Computed values

Q: What does DFT-PBE give for DyV2Fe10 [Immm]?
A: The volume is 13 Å³ per atom.

Task: estimate the DFT-PBE result for Ti₂NbSi₆ [No. 21] (-0.75% uniaxial deformation along [010]).
Answer: volume 14 Å³ per atom

Q: What does DFT-PBEsol give for MnSrSbF [No. 129] (+1.5% uniaxial deformation along [001])?
A: The volume is 21 Å³ per atom.

Task: estimate the DFT-PBE result for HgMg₃S₃Se [No. 6].
Answer: volume 25 Å³ per atom

Task: estimate the DFT-PBEsol result for GaCd₃ [No. 166].
Answer: volume 20 Å³ per atom

Task: estimate the MACE-MPA-0 (machine-learned potential) result for VW₂HfO₈ [No. 10].
Answer: volume 12 Å³ per atom

Task: estimate the PET-MAD-S 1.6 (machine-learned potential) result for ordered Sn₀.₅Ge₀.₅O₂ [No. 65] (+1.5% uniaxial deformation along [010]).
Answer: volume 11 Å³ per atom

Task: estimate the DFT-PBEsol result for MnCd₄Se₅ [No. 160] (under 2 GPa pressure).
Answer: volume 27 Å³ per atom

In experiments on SnPS3 (P21/c), the volume is 22.66 Å³/atom (diffraction).
Task: estimate the optB88-vdW result for SnPS₃ [No. 12].
Answer: volume 26 Å³ per atom

Task: estimate the GFN1-xTB (tight binding) result for ordered Si₀.₂₅Ge₀.₇₅C [No. 215] (ε_biax = -3% in the (111) plane).
Answer: volume 12 Å³ per atom

Q: What does DFT-r2SCAN give for Ge₇Se₆Te [No. 12]?
A: The volume is 23 Å³ per atom.

In experiments on AgLi (Pm-3m), the volume is 15.90 Å³/atom (diffraction).
Q: What does r²SCAN+D4 give for CsCl-type AgLi [No. 221]?
A: The volume is 15 Å³ per atom.

Q: What does DFT-PBEsol give for Ti2VCN2 [C2/m] (-0.5% biaxial strain in the (100) plane)?
A: The volume is 9 Å³ per atom.

Q: What does PET-OMat-S (machine-learned potential) give for Co₃Pd [No. 166] (ε_biax = -1.5% in the (0001) plane)?
A: The volume is 12 Å³ per atom.

Measurements on unstrained GaN (P63mc) find a volume of 11.52 Å³/atom (diffraction).
Task: estimate the GFN1-xTB (tight binding) result for wurtzite gallium mononitride (ε_biax = +0.8% in the (11-20) plane).
Answer: volume 13 Å³ per atom

As measured, AgTaO3 (R3c) has a volume of 12.10 Å³/atom (diffraction).
Task: estimate the r²SCAN+rVV10 result for AgTaO₃ (silver tantalate) [No. 167].
Answer: volume 12 Å³ per atom